Calculated properties

According to HSE06, Ni2Ga2Sn (P-3m1) (-4.5% biaxial strain in the (0001) plane, other dimensions held) has an electronic density of states near the Fermi level (within about 0.2 eV) of 0.180 states/eV per atom, a strain energy of 61.83 meV/atom and an avg. in-plane stress (+ = tension) of -16.64 GPa.
At the r2SCAN level, Cu2TlAlTe4 (I-42m) (remark: without LO-TO splitting) shows a highest Γ-point phonon frequency of 327 cm⁻¹.
At the PBEsol level, SrCaNi2Si2 (P4mm) shows an average volume per atom of 19.3 Å³/atom.
According to HISS, Li6S2Se (I4/mmm) has a computed minimum direct energy gap of 4.741 eV.
According to r2SCAN, Al2ZnSnN4 (Pm) has a computed band-gap energy of 1.24 eV.
According to optB88-vdW, Bi2S2BrI (Pmm2) (remark: doubtful: it relaxed to a cell whose proportions differ from the given one's by over 8%) has an electron effective mass of 0.18 m0.
According to RPA@r²SCAN, FeRuAl4 (Cmmm) has a RuAl2–FeAl2 mixing energy (I4/mmm endmembers as reference) of 19.12 meV/atom.
According to HSE06, HfTaF6 (Fm-3m) (remark: doubtful: a missing or small moment may come from starting with too little spin, or none) has an average volume per atom of 17.7 Å³/atom.
At the HSE12s+SOC level, TaTiN2 (Pmn21) shows a computed band-gap energy of 0.00 eV.
At the HSE06 level, SrCaIn2Sn8 (C2/m) shows a ΔHf of -0.22 eV per atom.
According to r2SCAN, TaNiCuAl (F-43m) has a ΔHf of -0.28 eV per atom.
According to r2SCAN, La4Sn3Ge (Cm) has a ΔHf of -0.91 eV per atom.
At the EAM (force field) level, ZrTaFe2 (P4/mmm) (remark: without LO-TO splitting) shows a highest Γ-point phonon frequency of 236 cm⁻¹.
At the PET-OMAD-S (machine-learned potential) level, W2SiP (P4mm) (remark: without LO-TO splitting) shows a highest Γ-point phonon frequency of 376 cm⁻¹.
According to HSE12, GeHfO3 (R3m) has a computed band-gap energy of 5.09 eV.
At the PBEsol level, Al5P2As3 (I-4m2) shows an isotropically averaged refractive index n(λ → ∞) of 3.012.
At the r²SCAN+D3(BJ) level, KRbTl2O2 (Cm) ((010) biaxial strain, ε = -1.6%) shows a static εr of 9.4.
Measurements on ZrO2 (P21/c) at ambient pressure find a volume of 11.72 Å³/atom (diffraction). At the SCAN level, rutile-type ZrO2 (6 GPa) shows an average volume per atom of 12.5 Å³/atom.
At the r2SCAN level, Ba2Ca2Ag4As3P (Cm) shows a mass density of 5.890 g/cm^3, an average nearest-neighbor distance of 2.821 angstrom, a unit cell dimension a of 18.38 angstrom, a b of 4.516 angstrom, a c-axis lattice parameter of 7.823 angstrom and a β angle of the conventional unit cell of 115.2 deg.
According to LDA, Cs4KH5 (R-3m) has a lowest zone-centre optic mode frequency (negative when imaginary) of 23.29 cm⁻¹.
At the PBEsol level, Cu2CdSiS2Se2 (Fmm2) (1 GPa) (remark: without LO-TO splitting) shows a highest Γ-point phonon frequency of 465 cm⁻¹.
According to r2SCAN, Ca4AsP11 (P1) ((100) biaxial strain, ε = -2%) has a distance from calcium to the furthest atom in its first coordination sphere of 3.800 angstrom and an out-of-plane strain ε⊥ for the (100) orientation of 1.190 %.
According to optB88-vdW, Au3GaBi2 (I4/mmm) has an average volume per atom of 25.2 Å³/atom.
According to HISS, Na2SnGeBr6 (R3) (remark: doubtful: the cell's symmetry or starting geometry may have kept it from a lower structure; without LO-TO splitting) has a highest Γ-point phonon frequency of 161 cm⁻¹.
Experimentally, KO3Cl (P21/m) has a volume of 17.05 Å³/atom (diffraction). At the MACE-MPA-0 (machine-learned potential) level, monoclinic KO3Cl (P21/m) shows an average volume per atom of 19.1 Å³/atom.
At the r2SCAN level, Mo2Nb2CN3 (Pmm2) (using the Ta2Nb2CN3 cell parameters) shows an average nearest-neighbor distance of 2.230 angstrom and an average Mo-site bond length (6 nearest neighbors) of 2.229 angstrom.
At the MACE-MPA-0 (machine-learned potential) level, Ba3GeS3O2 (Cmm2) shows a ΔHf of -1.92 eV per atom.
According to GW (G₀W₀@HSE06), Sr4SnTe5 (I4/mmm) has a computed minimum direct energy gap of 1.465 eV.
At the PBEsol+SOC level, NaIBr6 (R-3) shows a Hill shear modulus of 5.13 GPa, a Hill Young's modulus EH of 13.53 GPa, an elastic tensor component C11 of 20.87 GPa, an elastic tensor component C12 of 8.16 GPa and an elastic tensor component C13 of 8.07 GPa.
According to SCAN0, scheelite SrWO4 (I41/a) (-0.8% strain applied along the [110] axis) has a computed band-gap energy of 7.10 eV.
At the LDA level, PbO (P63/mmc) (using the BaO cell parameters) (remark: without LO-TO splitting) shows a highest Γ-point phonon frequency of 303 cm⁻¹.
According to HSE06, LaGaF6 (R-3) has a computed band-gap energy of 8.99 eV.